Task: estimate the PBEsol result for SrSO₂ (Aea2, No. 41).
Answer: polycrystalline shear wave velocity 2.085 km/s and elastic Debye temperature θD 277.7 K

Task: estimate the LAK result for Ni₆TiSi₄ (nickel titanium silicide) (P6̄m2, No. 187).
Answer: near-Fermi-level density of states (DOS, window half-width ≈ 0.4 eV) 0.502 states/eV per atom

Task: estimate the r²SCAN+SOC result for V_Al[0] (site 2 of 4) in Sc₃HfAl₈ intermetallic (Cm, No. 8) (36-atom host supercell, chemical potentials taken from the elemental phases) (remark: doubtful: it includes the strain energy of another functional's geometry).
Answer: ΔEf 2.3 eV

Q: What does BEEF-vdW give for a (112̄0)-oriented surface of ScCuIn intermetallic (P6₃/mmc, No. 194) (4.5 Å slab)?
A: The near-Fermi-level density of states (DOS, window half-width ≈ 0.2 eV) is 1.212 states/eV per atom.

Task: estimate the r²SCAN+rVV10 result for an atomically thin sheet of scandium monochloride (R3̄m, No. 166) (3 layers thick).
Answer: E_vac − EF 4.4 eV

Task: estimate the PBEsol result for Y₃UBi₄ intermetallic (Pm3̄m, No. 221).
Answer: E_form -0.6 eV per atom

Task: estimate the HSEsol result for an atomically thin sheet of NbFeS₅ (niobium iron sulfide) (P2₁/m, No. 11) (1 ML) (remark: doubtful: the cells may be in different spin or electronic states, so their differences needn't come from the stated change).
Answer: largest atomic spin magnetic moment 2.330 μB

Task: estimate the r2SCAN result for Ta_Pt[0] (site 1 of 2) in TaMoCo₄Pt₂ intermetallic (Amm2, No. 38) (cell size N_atoms = 32).
Answer: near-Fermi-level density of states (DOS, window half-width ≈ 0.4 eV) 0.628 states/eV per atom, near-EF spin polarization 3.72 %, net μ_spin per cell 14.92 μB and largest atomic spin magnetic moment 1.261 μB

Task: estimate the rVV10 result for Sn₄GeS₅Se₅ (Cm, No. 8).
Answer: E_form -0.3 eV per atom

Q: What does r²SCAN+D3(BJ) give for P_Te (site 1 of 4) in PtSTe (Pm, No. 6) (1/8 substitution)?
A: The substitution energy E_sub is 0.1 eV.

Q: What does LDA give for V_F[0] (3-fold site) in rubidium difluoroiodate (Pca2₁, No. 29) (24-atom host supercell, chemical potentials taken from the elemental phases) (remark: doubtful: it includes the strain energy of another functional's geometry)?
A: The ΔEf is 3.9 eV.

Task: estimate the r2SCAN result for Au₃Cu intermetallic (Cmmm, No. 65).
Answer: V/N 16 Å^3/atom
Experimentally, Au3Cu (Pm-3m) has a volume of 15.58 Å³/atom (diffraction).

Q: What does r2SCAN give for the (110) CsCl-type iron monosilicide surface (9.7 Å slab)?
A: The surface energy per unit area is 1.9 J/m^2.

Q: What does HSE06 give for a (101)-oriented surface of Ti₃PdNi₂ intermetallic (P4/mmm, No. 123) (10.8 Å slab) (remark: doubtful: it includes the strain energy of another functional's geometry)?
A: The surface energy per unit area is 1.8 J/m^2.

Task: estimate the rVV10 result for V_Mo[0] (site 1 of 2) in WTiMo₂S₈ (tungsten titanium molybdenum sulfide) (Pmm2, No. 25) (24-atom host supercell, chemical potentials taken from the elemental phases).
Answer: ΔEf 5.9 eV

Q: What does PBEsol give for Ni substituting for Co in Y5Co2Pt (Fmmm) (1 in 8)?
A: The cell parameter a is 9.948 Å, the cell length b is 10.12 Å, the length of lattice vector c is 14.02 Å, the mean separation between the doped site and its nearest neighbour (NN) is 2.317 Å and the relative change in volume per atom is 0.091 %.

Task: estimate the r2SCAN result for the (112̄0) C40 tantalum disilicide surface (5.6 Å slab).
Answer: E_vac − EF 4.2 eV
Measurements on TaSi2 (P6222) find a work function of 4.71 eV (298 K).

Q: What does r2SCAN give for a (110)-oriented surface of KNa₂Sb (potassium sodium antimonide) (Fm3̄m, No. 225) (8.2 Å slab)?
A: The calculated bandgap energy is 0.6 eV.
Experiment gives KNa2Sb (cubic, Fm-3m) a band gap of 1.0 eV (p-type photocathode).

Task: estimate the PBEsol result for Mg₅PdCu₄ intermetallic (P4/mmm, No. 123) (remark: without LO-TO splitting).
Answer: top zone-centre optical mode 296 cm⁻¹

Task: estimate the PBEsol result for Fe₃PtAl₄ intermetallic (P4/mmm, No. 123).
Answer: near-Fermi-level density of states (DOS, window half-width ≈ 0.4 eV) 0.806 states/eV per atom, near-EF spin polarization -36.26 % and largest atomic spin magnetic moment 0.566 μB

Task: estimate the PET-OMat-S (machine-learned potential) result for Sc₃Pt₂Al intermetallic (Immm, No. 71).
Answer: shear modulus (VRH average) 42.20 GPa, Young's modulus (Voigt–Reuss–Hill average) 111.8 GPa, ν (Hill average) 0.325, isotropic aggregate VP 4.520 km/s, polycrystalline shear wave velocity 2.303 km/s and elastic Debye temperature θD 286.9 K

Task: estimate the HSE06 result for a (101̄0)-oriented surface of Nb₃W₂Mo₄ intermetallic (P3̄m1, No. 164) (3.9 Å slab).
Answer: E_vac − EF 4.1 eV

Task: estimate the r²SCAN+D3(BJ) result for Mo₃WSe₈ (molybdenum tungsten selenide) (Imm2, No. 44).
Answer: ρ_calc 7.454 g/cm^3, mean nearest-neighbor separation 2.525 Å, cell parameter a 3.301 Å, cell length b 26.05 Å, length of lattice vector c 5.717 Å and average nearest-neighbor distance around Se (CN = 3) 2.526 Å

Q: What does HISS give for Co_Pt (4-fold site) in Ca₂TiPt₃Si₄ (calcium titanium platinum silicide) (C222, No. 21) (1/9 substitution)?
A: The near-Fermi-level density of states (DOS, window half-width ≈ 0.4 eV) is 0.342 states/eV per atom.

Task: estimate the TM result for the (100) surface of ScZrTaO6 (P42nm) (4.8 Å film) (remark: doubtful: it includes the strain energy of another functional's geometry).
Answer: surface energy per unit area 1.3 J/m^2

Q: What does PBEsol give for stephanite (Ag₅SbS₄)?
A: The calculated largest energy gap near the Fermi level is 0.608 eV and the calculated energy of the lowest unoccupied state relative to the highest occupied state is 0.608 eV.
When it is measured, the band gap is 1.6 eV (stephanite).

Task: estimate the PBEsol result for InGa3P3Sb (P3m1).
Answer: lowest optical phonon frequency at Γ (imaginary shown as negative) 40.65 cm⁻¹

Q: What does r2SCAN give for a (010)-oriented surface of TaRu intermetallic (Cmmm, No. 65) (10.1 Å slab)?
A: The near-Fermi-level density of states (DOS, window half-width ≈ 0.2 eV) is 0.759 states/eV per atom.

Task: estimate the LDA result for Hf₃ZrNi₄Ga₂BiSb (C2, No. 5) (remark: doubtful: it includes the strain energy of another functional's geometry).
Answer: E_form -0.6 eV per atom

Task: estimate the PBEsol result for Zr₂AuGe₂ (zirconium gold germanide) (P4/mbm, No. 127).
Answer: near-Fermi-level density of states (DOS, window half-width ≈ 0.2 eV) 0.380 states/eV per atom

Task: estimate the SCAN+rVV10 result for silver (Fm3̄m, No. 225) (remark: doubtful).
Answer: near-Fermi-level density of states (DOS, window half-width ≈ 0.4 eV) 0.285 states/eV per atom

Task: estimate the HSE06 result for Pb_Sb in Mo₅Sb₄ (molybdenum antimonide) (I4/m, No. 87) (1/12 substitution) (remark: doubtful: it includes the strain energy of another functional's geometry).
Answer: substitution energy E_sub 1.0 eV